| compound | space group | case | method | theoretical E_gap [eV] | measured |
|---|---|---|---|---|---|
| CFN | Pmmn, orthorhombic | - | HSE06+D3 | 7.20 | - |
| Sn₃Ge₃SeS₃Te₂ | P1, triclinic | P1 chemical order, 50% hetero-pairs | TM | 0.00 | - |
| Ti₄Mn | I4/m, tetragonal | - | HSE06 | 0.00 | - |
| YLuN₂ | P3̄m1, trigonal | at 8 GPa | MS1 | 0.21 | - |
| Y₅Sn₃N₈ | R3̄m, rhombohedral | - | r²SCAN | 0.00 | - |
| La₂NiCdO₆ | R3̄, rhombohedral | R3̄ chemical order, 57% hetero-pairs | r²SCAN | 1.50 | - |
| molybdenum (Mo) | Im3̄m, cubic | +1.2% axial strain in the [001] direction | r²SCAN+rVV10 | 0.00 | unstrained Mo (Im-3m): band gap 0 eV (a metal, no gap) |
| Mg₃Sn₃Se₂Te₄ | C2/m, monoclinic | +3% [001] uniaxial strain, lateral dimensions fixed | HSE06 | 0.42 | - |
| Ru3Ni2Al5 | P2/m | +1.5% biaxial strain in the (001) plane | AM05 | 0.00 | - |
| MgCdZnTe3 | P63mc | - | HSE12 | 2.17 | - |
| Al₂SSe₂ | I4₁md, tetragonal | -2.4% axial strain in the [110] direction | rSCAN | 3.10 | - |
| PtCu₅Al₄ | P3m1, trigonal | biaxially strained by -1.2% in the (0001) plane | HSE06 | 0.00 | - |
| VPO5 | P42/mbc | +2% uniaxial strain along [001] | evGW0@r²SCAN | 4.52 | - |
| MgPd2 | Pnma | - | HSE06 | 0.00 | - |
| TiMo₂SSe₅ | P3m1, trigonal | - | LDA | 0.00 | - |
| Mo₂Co₅NiAl₄ | I4/mmm, tetragonal | - | HSE12s | 0.00 | - |